Calculated properties

formula & space group & case & functional & remark & result & observed \\
\hline
Tl2HgSnTe4 & #121 & - & HSE06 & - & calculated smallest direct gap 1.05 eV; volumetric mass density 7.58 g/cm^3 & - \\
GdHg2Cd & #225 & - & r²SCAN & - & volume 23.2 Å3/atom & - \\
Tc2MnB3 & Cmcm & - & r²SCAN & - & volume 9.5 Å3/atom & - \\
NiTcO3 & #148 & - & r2SCAN+rVV10 & the magnetic order is undecided & energy of the lowest non-ferromagnetic order relative to the ferromagnetic state -228 meV per magnetic atom & - \\
niobium oxytrifluoride & #44 & - & r2SCAN+D4 & - & formation energy from the elements -3.22 eV atom⁻¹ & - \\
Ba3MoTc2O9 & #123 & - & r2SCAN+U & - & calculated bandgap 0.67 eV & - \\
Heusler Ru2TaGa & Fm-3m & - & PBE & - & volume 14.8 Å3/atom & - \\
manganese dioxide & #58 & - & r2SCAN+U & - & calculated bandgap 1.90 eV & MnO2 (P42/mnm): band gap 0.26 eV (powder) \\
NiCr3O6 & R3 & - & r2SCAN+U & - & largest atom-resolved magnetic moment 2.36 μ_B; magnitude of the spin polarization at the Fermi level 100 % & - \\
RhAl5 & #140 & - & PBE & - & net magnetic moment μ 0.00 μB per atom & - \\
Cs2CaBr4 & #139 & - & HSEsol & - & formation energy from the elements -2.10 eV atom⁻¹ & - \\
Yb2ScTaO6 & #225 & - & r²SCAN & - & volumetric mass density 8.65 g/cm^3; ΔE vs. competing phases 190 meV per atom; cohesive energy 6.61 eV atom⁻¹ & - \\
YbScS2 & #166 & - & r²SCAN & - & bulk modulus B0 89 GPa & - \\
Ruddlesden-Popper SrSm2Al2O7 & - & - & r²SCAN & - & volumetric mass density 6.71 g/cm^3; ΔE vs. competing phases -18 meV per atom & - \\
bismuth trioxide & #155 & - & PBE & - & formation energy from the elements -1.04 eV atom⁻¹ & Bi2O3 (monoclinic, P21/c): formation enthalpy -574 kJ/mol (298 K) \\
LaLu3O6 & R-3 & - & r2SCANh & - & calculated bandgap 5.33 eV & - \\
silver chloroplatinate & #148 & - & optB86b-vdW & - & volumetric mass density 5.12 g/cm^3; ΔE vs. competing phases -60 meV per atom & - \\
sulfuric anhydride & #33 & - & r2SCAN+rVV10 & - & net magnetic moment μ 0.00 μB per atom & - \\
Co2Ni3Zn5 & C2221 & - & r²SCAN & - & volumetric mass density 8.50 g/cm^3; ΔE vs. competing phases 94 meV per atom; cohesive energy 3.16 eV atom⁻¹; density of states at the Fermi energy 0.55 per eV per atom & - \\
Na3MnNbO5 & #2 & - & r2SCAN+U & - & net magnetic moment μ 0.00 μB per atom & - \\
BeCoSiO4 & #24 & - & r2SCAN+U & - & volume 9.5 Å3/atom & - \\
CdBrF & #74 & - & HSE06 & - & calculated smallest direct gap 3.78 eV & - \\
Th3C16 & C2 & no spin & r2SCAN+rVV10 & - & calculated bandgap 0.00 eV & - \\
arsenopyrite-type FeAsTe & - & - & r²SCAN & - & largest atom-resolved magnetic moment 0.97 μ_B; magnetization 0.00 T; energy of the lowest non-ferromagnetic order relative to the ferromagnetic state -33 meV per magnetic atom & - \\
La2CuO3F2 & #66 & - & r²SCAN & - & volume 13.2 Å3/atom & - \\
AgAuF8 & #15 & - & PBE & - & net magnetic moment μ 0.00 μB per atom & - \\
SrLuAgTe3 & Cmcm & - & HSE06 & - & calculated smallest direct gap 1.71 eV & - \\
YNiPt4 & R3m & - & r²SCAN & - & volumetric mass density 15.58 g/cm^3; ΔE vs. competing phases 95 meV per atom; cohesive energy 5.90 eV atom⁻¹; density of states at the Fermi energy 0.76 per eV per atom & - \\
cobalt metaborate & #82 & - & PBEsol+U+V (U and V by linear response) & - & highest PBEsol+U+V on-site magnetic moment 2.56 μ_B & - \\
WReCo3Ni3 & #187 & - & r²SCAN & - & formation energy from the elements 0.08 eV atom⁻¹ & - \\
BaSr3MnO5 & #59 & - & r2SCAN+U & - & volumetric mass density 5.23 g/cm^3 & - \\
NaCaPt2Cd & #44 & - & r²SCAN & - & volume 21.6 Å3/atom & - \\